When InAlO3 [P6_3/mmc] is calculated with DFT-HSE06, the theoretical band-gap energy is 4.06 eV.
When Bi2Ga4O9 [Pbam] (start: r²SCAN) is calculated with GW (G0W0@r2SCAN), the theoretical band-gap energy is 4.82 eV. Measurements on it find a band gap of 2.75 eV (powder).